Simulation summary

formula & space group & case & theory & remark & highest zone-center phonon frequency [cm⁻¹] & lab value \\
\hline
TlScF6 & R-3, No. 148 & at a pressure of 10 GPa & MACE-MPA-0 (machine-learned potential) & without LO-TO splitting & 586 & - \\
HfIn2Zn & I-4m2, No. 119 & - & r²SCAN & without LO-TO splitting & 175 & - \\
MnTlAl2 & I4/mmm, No. 139 & - & HSE06 & not the ground state; without LO-TO splitting & 214 & - \\
GeS2 & I-42d, No. 122 & biaxially strained by +3% in the (001) plane, cell otherwise fixed & HSE06 & without LO-TO splitting & 402 & - \\
PtIrAl2 & I-4m2, No. 119 & - & SevenNet-l3i5 (machine-learned potential) & without LO-TO splitting & 295 & - \\
Mo4N3 & I4/mmm, No. 139 & in the Nb4N3 lattice & r²SCAN & without LO-TO splitting & 518 & - \\
Pb4ZnS3Se2 & I4mm, No. 107 & - & MACE-MPA-0 (machine-learned potential) & without LO-TO splitting & 248 & - \\
Zr4V2C3 & P31m & - & SevenNet-l3i5 (machine-learned potential) & without LO-TO splitting & 639 & - \\
Co2Si & Fm-3m, No. 225 & +1% equibiaxial strain in (001) & r²SCAN & without LO-TO splitting & 426 & - \\
GePbC3 & R-3m, No. 166 & - & rVV10 & without LO-TO splitting & 1070 & - \\
ordered Mg1.5Zn0.5TiO4 & R-3m, No. 166 & - & PBEsol & without LO-TO splitting & 761 & - \\
IrPt2Al2 & P-3m1, No. 164 & - & r²SCAN & without LO-TO splitting & 360 & - \\
Cd2HgZnSe4 & Cm & -0.8% biaxial strain in the (001) plane & PET-OMat-S (machine-learned potential) & without LO-TO splitting & 195 & - \\
ordered Hg0.2Zn0.8S0.8Te0.2 & R3m, No. 160 & - & Stillinger-Weber (force field) & without LO-TO splitting & 447 & - \\
VIr & Pmma, No. 51 & - & HSE06 & without LO-TO splitting & 269 & - \\
cubic K2LiAlH6 & - & - & r²SCAN & without LO-TO splitting & 1518 & - \\
Al4AsS3 & I4/mmm, No. 139 & [001] axis strained uniaxially by +3.6% & r²SCAN & without LO-TO splitting & 300 & - \\
ilmenite-type LiNbO3 & - & -2% equibiaxial strain in (11-20) & CHGNet 0.3.0 (machine-learned potential) & without LO-TO splitting & 705 & unstrained LiNbO3 (R-3): highest zone-centre phonon = 738 cm⁻¹ (powder, Raman scattering) \\
ScPt8 & I4/mmm & - & PBEsol & without LO-TO splitting & 265 & - \\
TlAuI2 & C2/m & - & PBEsol & without LO-TO splitting & 200 & - \\
Al4PAs3 & R3m & at 2 GPa & PBEsol & without LO-TO splitting & 444 & - \\
TiAlC2 & P4/mmm, No. 123 & - & PET-OMat-S (machine-learned potential) & without LO-TO splitting & 626 & - \\
NaLiCdO2 & P3m1, No. 156 & +1.5% equibiaxial strain in (11-20) & r²SCAN & without LO-TO splitting & 499 & - \\
ordered AuAlS0.5Te0.5Se & C2, No. 5 & - & PET-MAD-S 1.6 (machine-learned potential) & without LO-TO splitting & 395 & - \\